Bi4S3Te3, nanosheet, +1.6% in-plane biaxial strain
functional: GLLB-SC
remark: doubtful
direction-averaged hole mass m_h (harmonic mean): 0.305 m0

Ga3AlO6 [Cm, monoclinic]
functional: PBE0@PBE
calculated band gap: 5.27 eV
expt.: Al0.5Ga1.5O3 (alloy, monoclinic beta, C2/m): band gap = 5.15 eV (film, XPS energy loss onset)

ZrTi3S8 [C222, orthorhombic]
functional: SevenNet-l3i5 (machine-learned potential)
lowest zone-centre optic mode frequency (negative when imaginary): -93.16 cm-1

Pd8PI [P-4, tetragonal]
functional: DFT (PBE)
N(E) within ~0.2 eV of E_F: 0.481 states/eV per atom

Ge5SiN8 [F-43m, cubic], ε_biax = -3% in the (001) plane, all other strains zero
functional: HSE06@PBE
calculated band gap: 3.21 eV

ZrIr [Pm-3m, cubic]
functional: DFT (r2SCAN)
crystal density: 13.13 g/cc
average nearest-neighbor distance ⟨d_NN⟩: 2.855 angstrom
unit-cell parameter a: 3.297 angstrom
average nearest-neighbor distance at the 8-coordinate Zr site: 2.855 angstrom
expt.: a = 3.318 Å (diffraction)

Ba2ZrPbO6 [P4/mmm, tetragonal]
functional: DFT (PBE)
crystal density: 7.047 g/cc
average nearest-neighbor distance ⟨d_NN⟩: 2.301 angstrom
unit-cell parameter a: 4.294 angstrom
c lattice constant: 8.550 angstrom
average nearest-neighbor distance at the 6-coordinate Pb site: 2.163 angstrom

LiLaTa2O6 [P4/mmm, tetragonal]
functional: DFT (PBEsol)
formation energy: -2.81 eV atom⁻¹

Cr3Hf2ZrN6 [Amm2, orthorhombic], under 4 GPa pressure
functional: rSCAN
net magnetic moment μ: 0.68 μB per atom

monoclinic zirconia, shear strain of +2.4% between the [010] and [001] directions
functional: DFT (PBEsol)
remark: doubtful: the differences between the cells may be largely numerical noise or rounding
effective mass of electrons: 1.61 m0

InGaPAs [P-4m2, tetragonal], -1.2% equibiaxial strain in (110)
functional: TASK
calculated E_g^dir: 1.323 eV

MgLaYO4 [I4mm], at 4 GPa
functional: MS2
effective mass of electrons: 0.52 m0